Computed values

Ni₆Re₄Nb₂P₁₁S₂ (#160), (0001) surface, nonmagnetic calculation | r2SCAN meta-GGA | surface energy γ 0.05 J/m^2
Sn₅Co₈Mn₃Ba (#123) | r2SCAN meta-GGA (remark: the magnetic order is undecided) | total magnetic moment per atom 0.00 μB per atom
Pa₂PrO₆ (#164), (01-11) surface | r2SCAN meta-GGA | surface energy γ 0.89 J/m^2
RuNb₁₁Si₂₄ (#21), element: Ru | r2SCAN, harmonic | lowest Γ-point optical phonon frequency (r2SCAN, negative if imaginary) 104 1/cm | largest vibrational wavenumber at the Brillouin-zone centre (r2SCAN, LO shift omitted) 413 1/cm | lowest cell-doubling phonon frequency (r2SCAN, negative if imaginary) 92 1/cm | r2SCAN most negative phonon frequency (0 if no imaginary modes) 0 1/cm | highest r2SCAN phonon frequency 414 1/cm | mean phonon wavenumber at the r²SCAN level 271 1/cm
Zn₁₅Ni₈Sc₆ (#225) | r2SCAN meta-GGA | mean atomic volume 14.4 A^3/atom
Cs12HfSiTe2F16 (R-3m), (0001) surface | r2SCAN+rVV10 (remark: about 0.9 eV less on a face of like energy; the crystal distorts in a learned potential) | semi-local DFT ionization potential (IP) 3.64 eV | electron affinity χ from a semilocal functional 0.93 eV
AlMg₂Y₃Si₂O₁₂ garnet (#142) | r2SCAN meta-GGA | mass per unit volume 4.43 g/cc | energy above the convex hull of competing phases -13 meV atom⁻¹ | atomization energy per atom 6.59 eV atom⁻¹
MgB₁₂ (#225), (110) surface | r2SCAN+rVV10 (remark: the crystal distorts in a learned potential) | electron affinity χ from a semilocal functional 4.63 eV | semi-local DFT ionization potential (IP) 5.17 eV
Ir₃MgGe₂ (#62) | r2SCAN meta-GGA | mean atomic volume 15.4 A^3/atom
Cu2InGaO4 (P-3m1) | HSE06 hybrid DFT | calculated E_gap 1.88 eV
Be₇HgTe₈ (#111) | HSE06 hybrid DFT | calculated band gap with SOC 1.91 eV
In₅Au₂K₃ (#72), (021) surface | r2SCAN meta-GGA | work function φ 2.66 eV
CdNaAs₇O₁₈ (#160) | r2SCAN+rVV10 | mass per unit volume 5.30 g/cc | energy above the convex hull of competing phases 4 meV atom⁻¹ | atomization energy per atom 4.20 eV atom⁻¹
brannerite-type V₂MnO₆ (#12) | r2SCAN+U | mean atomic volume 11.3 A^3/atom [experiment: volume = 11.39 Å³/atom (diffraction)]
Nb₂SeS₅ (#2), (001) surface, against: TiO2 | r2SCAN+rVV10 | semi-local DFT ionization potential (IP) 5.02 eV | electron affinity χ from a semilocal functional 4.56 eV
Pd₂SrAs₂ (#139) | r2SCAN meta-GGA | total magnetic moment per atom 0.00 μB per atom
NbTaC₂ (#194), (20-21) surface | r2SCAN meta-GGA | surface energy γ 2.62 J/m^2
WNa₅SbSe₈ (#30) | r2SCAN+rVV10 | E_form -0.82 eV atom⁻¹
Li3Zn2Be2Al3S10 (P21) | G0W0 with spin-orbit coupling | calculated E_gap 5.38 eV
MgB10N10 (P3m1) | r2SCAN meta-GGA | mean atomic volume 6.2 A^3/atom
Ba3Sr3Sc2Ir2O12 (R32), (05-54) surface | r2SCAN meta-GGA | surface energy γ 1.32 J/m^2
SrLa7Cr4Ru4O24 (P1), neutral O vacancy, O-rich | r2SCAN meta-GGA | E_f 4.04 eV
Al₉Mn₃Sc₂ (#63), double counting: fixed, kelvin: 600 | r2SCAN+DMFT at 600 K with a fixed double counting, paramagnetic | gap in the paramagnetic DMFT spectral function 0.0 eV | largest DMFT instantaneous on-site magnetic moment (z component) 2.50 μ_B
ScBiY₂O₆ (#148) | a fit to the RPA's screening (on r2SCAN's bands) | screening wave vector 1.38 Å⁻¹